First-principles data

Crystal	Space group	Method	V/N [Å3/atom]	lab value
ordered Sb$_{2}$Se$_{0.5}$S$_{1.5}$Te	Pm	r2SCAN+rVV10	28.1	-
AlGa$_{3}$In$_{2}$N$_{6}$	Cm	MACE-MPA-0 (machine-learned potential)	12.8	-
CuNbO$_{3}$	R$\bar{3}$c	GGA-PBEsol	10.9	CuNbO3 (C2/m): volume 13.54 Å³/atom (diffraction)
ordered SrSe$_{0.25}$S$_{0.75}$	Pm$\bar{3}$m	r2SCAN+D3(BJ)	28.0	-
ordered Ba$_{0.8}$Sr$_{0.2}$	I4/m	PET-MAD-S 1.6 (machine-learned potential)	61.2	-
Ca2Si3B	R32	GGA-PBE	18.8	-
InGaZnO4	R3m	PET-OMAD-S (machine-learned potential)	11.7	-
ordered Sc$_{0.5}$Ga$_{0.5}$N	P3m1	r²SCAN	13.0	-
Si$_{4}$TaTi	F222	GGA-PBEsol	14.1	-
Pb$_{3}$S$_{2}$Se	Immm	GGA-PBEsol	26.5	-
MnNiTe$_{4}$Zr$_{12}$	P$\bar{6}$2m	GGA-PBE	21.3	-
ordered In$_{0.25}$Ga$_{0.25}$Al$_{1.5}$BAs$_{3}$	P1	MACE-MPA-0 (machine-learned potential)	20.8	-
YSc2AlN4	Cm	GGA-PBEsol	11.4	-
Al$_{3}$GaIn$_{2}$N$_{6}$	Cm	GGA-PBE	12.4	-
zinc-blende CSn	F$\bar{4}$3m	GGA-PBE	16.4	-
Al$_{2}$As$_{2}$GaP	P3m1	GGA-PBEsol	22.0	-